DFT (PBEsol) run on GdCoGe3 (Pmn2_1) finished: calculated band gap = 0.0 eV
HSE06 hybrid DFT run on Hf3ZrO8 (Cc) finished: calculated band gap = 4.8 eV
r²SCAN0 run on 2H-MoTe2 (P63/mmc) finished: calculated band gap = 1.9 eV [experiment: band gap = 1.0 eV (single crystal, resistivity versus temperature)]
HSE06 hybrid DFT run on NiPd5Si3 (I-4m2), -1.5% uniaxial strain along [100], other dimensions held finished: calculated band gap = 0.0 eV
HSE06 hybrid DFT run on Hg4S2SeTe (P-4m2) finished: calculated band gap = 0.0 eV
DFT (PBEsol) run on ZrTiO4 (Pmmm), +2.4% strain applied along the [010] axis finished: calculated band gap = 1.9 eV [experiment: unstrained ZrTiO4 (alloy, Pbcn): band gap = 3.65 eV (diffuse reflectance at room temperature)]
HSE06+D3(BJ) run on C3H6N6O5 (P21/c), at 1.5 GPa finished: calculated band gap = 3.3 eV
HSE06 hybrid DFT run on EuCl3 (P6_3/m) (remark: doubtful) finished: calculated band gap = 1.1 eV